Calculated properties

We ran WC on a (11-20)-oriented surface of HgSnCO [R3m] (14.5 Å slab) and found that its ionization energy is 5.00 eV. When Sn substituting for In in α′-Ag3In [Pm-3m] (1 in 8) is calculated with PBE, the substitution energy is 0.16 eV. When Rb4MoSe3S [R3m] is calculated with HSE06@PBE (remark: doubtful: the k-points may have missed a band edge, or a crossing of bands), the theoretical band gap is 1.40 eV. When Ge substituting for In in InGa3S6 [R3] (1 in 4) is calculated with r2SCAN (remark: doubtful), the net magnetic moment of the simulation cell (spin only) is 0.250 μ_B and the maximum spin magnetic moment on a single atom is 0.044 μ_B. We ran r2SCAN on neutral interstitial H in aluminum tantalate [Pbcn] (48 atoms per supercell) and found that its largest host-atom relaxation distance is 0.198 Å. We ran PET-OMAD-S (machine-learned potential) on a (0 0 1)-oriented surface of ReP3 [Pnma] (12.9 Å slab) and found that its specific surface energy is 2.12 J/m^2. We ran PET-OMat-S (machine-learned potential) on Pb6S3SeTe2 [P2/m] (remark: without LO-TO splitting) and found that its highest Γ-point phonon frequency is 177 cm-1. When a (010) film of TaWSi4 (about 8 Å thick ({001} on the underlying tetragonal axes)) is calculated with LDA, the work function φ is 4.37 eV. We ran PBEsol on a (11-20)-oriented surface of ferroelectric lithium tantalate [R3c] (10.4 Å slab) and found that its theoretical band gap is 3.39 eV. Measurements on bulk LiTaO3 (R3c) find an optical gap of 4.64 eV (single crystal, optical absorption). We ran rev-vdW-DF2 on a two-dimensional crystal of CdI2-type ferrous chloride (1L) and found that its DOS within ~0.2 eV of EF is 0.805 states/eV per atom, its spin polarisation near the Fermi level is -100 % and its maximum spin magnetic moment on a single atom is 3.499 μ_B. We ran PBE on Mn substituting for Li in rock-salt LiBr [Fm-3m] (3.7% Mn) and found that its lattice constant a is 5.522 Å, its average distance from the dopant site to its 6 nearest neighbors is 2.761 Å and its relative variation of the volume per atom is 0.528 %. We ran rev-vdW-DF2 on HfSTe [P3m1] and found that its volume is 26.0 Å3/atom. When ordered Sn0.5Ge0.25Si0.25 [P3m1] is calculated with r2SCAN, the DOS within ~0.4 eV of EF is 0.125 states/eV per atom. When Ti2NbTa2C5 [C2/m] is calculated with PBE, the lattice constant a is 9.886 Å, the lattice constant b is 4.436 Å and the lattice constant c is 6.992 Å. We ran LDA on a (1 0 0)-oriented surface of Co2Sb [P4/nmm] (7.4 Å slab) and found that its work function φ is 4.56 eV. We ran PBE+D2 on a two-dimensional crystal of TiMoSe4 [Pmma] (4-layer) and found that its work function φ is 5.55 eV. When Li2TaNbO6 [R3] is calculated with LAK, the volume is 11.5 Å3/atom. We ran HSE06 on a (11-20)-oriented surface of lead metaantimonate [P-31m] (10.8 Å slab) and found that its ionization energy is 8.14 eV. We ran r2SCAN on a (11-20)-oriented surface of silver [R-3m] (4.3 Å slab) and found that its specific surface energy is 1.08 J/m^2. Experiment gives Ag (Fm-3m) a mean surface energy of 1.14 J/m² (crystal-vapor). We ran HSE06@PBE on cubic zirconium oxysulfide and found that its theoretical largest gap near EF is 3.742 eV and its theoretical electronic gap between occupied and empty levels is 3.742 eV. When a two-dimensional crystal of ordered Hf0.75Ti0.25S2 [P2/m] (2-layer) is calculated with LDA, the ionization energy is 6.38 eV. When a (11-20)-oriented surface of ordered Mg0.2Hg0.8S [R3m] (6.3 Å slab) is calculated with PBE, the specific surface energy is 0.26 J/m^2. We ran PBE on neutral Cu on the Al site in CoCuAl2 [P4/mmm] (32 atoms per supercell) and found that its mean outward displacement of first-shell atoms from the defect site is -0.006 Å and its largest host-atom relaxation distance is 0.060 Å. When a (10-11)-oriented surface of hexagonal silver(I) oxide (12.1 Å slab) is calculated with r²SCAN+rVV10, the work function φ is 5.34 eV. When a neutral O vacancy defect (site 2 of 6) in Hf3Zr3N4O6 [Cm] (32-atom host supercell, chemical potentials taken from the elemental phases) is calculated with MACE-MPA-0 (machine-learned potential), the formation enthalpy is 6.31 eV. We ran PBE on a (0 1 0)-oriented surface of TiNiGe [Pnma] (3.8 Å slab) and found that its work function φ is 4.37 eV. We ran r2SCAN on Hf2ZrSnO8 [Pmmm] and found that its lattice constant a is 3.215 Å, its lattice constant b is 6.807 Å and its lattice constant c is 6.840 Å. When Sb3GaSe2S2Te2 [Cm] is calculated with r²SCAN+D4, the volume is 27.6 Å3/atom. We ran PBEsol on a (0001) thin film of Ag2Cu (slab thickness ca. 13 Å, Miller indices {111} in the underlying cubic lattice, Au substitution at the outermost Ag positions) (remark: doubtful: the k-mesh, or the interpolation on it, may be too coarse) and found that its work function φ is 4.93 eV. We ran HSE06 on a (1 0 0)-oriented surface of LiBGeO4 [I-4] (6.8 Å slab) and found that its theoretical lowest direct band-gap energy E_dir is 4.296 eV. When Bi substituting for As in SrCuNiAs2 [I-4m2] (1 in 10) is calculated with r2SCAN (remark: doubtful: it includes the strain energy of another functional's geometry), the substitution energy is 1.02 eV. When rhombohedral AgBiSe2 [R-3m] is calculated with PBEsol, the lattice constant a is 4.133 Å and the lattice constant c is 19.28 Å. In the lab, AgBiSe2 (R-3m) shows a = 4.165, c = 19.793 Å (diffraction).